Calculated properties

BaHgO2 (space group R-3m), +0.8% uniaxial strain along [1-100]; PBE; volume 25 Å³/atom [expt.: unstrained BaHgO2 (P6322): volume 20.59 Å³/atom (diffraction)]
fluorite-type CoSi2 (space group Fm-3m), at 6 GPa; PBEsol; volume 12 Å³/atom [expt.: CoSi2 (Fm-3m) at ambient pressure: volume 12.87 Å³/atom (diffraction)]